| Crystal | Space group | System | Functional | Remark | Result | experiment |
|---|---|---|---|---|---|---|
| HfWN2 | P-6m2 | (11-20) surface, 4.4 Å film | DFT-PBE | - | average nearest-neighbor distance 2.103 Å; height difference between the highest and lowest nuclei in the film 2.980 Å; shortest interatomic contact 2.031 Å | - |
| BiIn$_3$O$_6$ | #146 | Ge incorporated on the In sublattice (Ge$_{In}$) (site 1 of 3), 1 in 9 | DFT-PBEsol | - | calculated maximum gap around the Fermi energy 1.297 eV; calculated HOMO-LUMO energy gap ΔE$_{HL}$ 0.000 eV | - |
| ThGeTe(100) surface | #139 | 8.3 Å film | r2SCAN+SOC | - | calculated bandgap 0.00 eV | - |
| Hf4CN2 | I-4m2 | (100) surface, 4.5 Å film | PET-OMAD-S (machine-learned potential) | - | specific surface energy 1.68 J m-2 | - |
| ScIn$_2$AlN$_4$ | #47 | - | DFT-PBE | - | atomic volume 11.6 A^3/atom | - |
| Pt4Al2P3I3 | P3m1 | - | PW91 | doubtful: it includes the strain energy of another functional's geometry | formation enthalpy -0.31 eV atom⁻¹ | - |
| rhombohedral germanium monoselenide(11$\bar{2}$0) surface | #160 | 3.9 Å film | DFT-PBEsol | - | conduction band minimum below the vacuum level 4.03 eV | GeSe (Pnma): electron affinity = 4.27 eV (ionisation energy less the band gap) |
| eta-diiron carbide(001) surface | - | 7.0 Å film | DFT-PBE | - | work function 4.16 eV | - |
| CuGaSeTe | Cc | - | DFT-PBE | - | Hill-averaged shear modulus G$_H$ 26.03 GPa; modulus of elasticity (Hill average) 67.25 GPa | - |
| LuYAl2O6 | #44 | neutral antisite Lu on the Al sublattice, vs. pure elements, 40 atoms/cell | DFT-PBE | doubtful | ΔE$_f$ 1.25 eV | - |
| In$_2$GaAlP$_4$ | #160 | Hg incorporated on the Al sublattice (Hg$_{Al}$), 1 in 4 | DFT-PBE | doubtful | total magnetization of the cell 0.334 μ_B; largest single-site spin moment (m$_{max}$) 0.025 μ_B | - |
| LiCa$_4$GaAs$_4$ | #8 | - | DFT-PBEsol | doubtful: it includes the strain energy of another functional's geometry | formation enthalpy -1.00 eV atom⁻¹ | - |
| NaCuSe | P4/nmm | neutral Xe interstitial, 24-atom cell | DFT-r2SCAN | - | calculated maximum gap around the Fermi energy 0.285 eV; calculated HOMO-LUMO energy gap ΔE$_{HL}$ 0.285 eV | - |
| zinc-blende AlP | F-43m | - | SevenNet-0 (machine-learned potential) | - | longitudinal acoustic velocity (polycrystalline average) 7.415 km s⁻¹; speed of sound (shear waves, polycrystal) 3.645 km s⁻¹; θ$_D$ from the mean sound velocity 442.8 K | Debye temperature = 687 K (300 K) |
| Al$_2$PAs | #115 | - | DFT-PBEsol | - | calculated maximum gap around the Fermi energy 1.115 eV; calculated HOMO-LUMO energy gap ΔE$_{HL}$ 1.115 eV | - |
| Ta$_2$Mo$_8$Ge$_3$Si$_3$ | #5 | - | DFT-r2SCAN | - | average distance d$_{avg}$ from Ta to the 6 nearest atoms 2.628 Å | - |
| TaMoCN(11$\bar{2}$0) surface | #156 | 7.3 Å film | DFT-PBE | doubtful | density of states at the Fermi level 0.328 states/eV per atom | - |
| Hf$_5$Zr$_2$NbN$_8$ | #6 | O incorporated on the N sublattice (O$_{N}$) (site 4 of 8), 12.5% O | DFT-PBE | - | density of electronic states g(E) within roughly 0.4 eV on either side of the Fermi level 0.309 states/eV per atom | - |
| Al4PAs2Sb | P3m1 | (11-20) surface, 8.2 Å film | DFT-PBE | - | specific surface energy 0.53 J m-2 | - |
| CdZnSnGeO$_6$ | #146 | - | DFT-PBE | - | CBM effective mass 0.18 m₀ | - |
| chalcopyrite MgSiN2 | I-42d | (110) surface, 8.2 Å film | DFT-PBEsol | - | average nearest-neighbor distance 1.792 Å; height difference between the highest and lowest nuclei in the film 6.918 Å; shortest interatomic contact 1.642 Å | - |
| H$_2$CoO$_2$ | #12 | Fe incorporated on the Co sublattice (Fe$_{Co}$), 1 in 10 | rVV10 | - | calculated HOMO-LUMO energy gap ΔE$_{HL}$ 0.146 eV | - |
| FePtNi | #156 | - | SevenNet-0 (machine-learned potential) | - | lowest ω$_{opt}$(Γ) (< 0 if imaginary) 65.80 1/cm | - |
| InGaO$_3$(0001) surface | #148 | 9.4 Å film | DFT-PBEsol | - | average nearest-neighbor distance 1.986 Å; height difference between the highest and lowest nuclei in the film 7.184 Å; shortest interatomic contact 1.906 Å | - |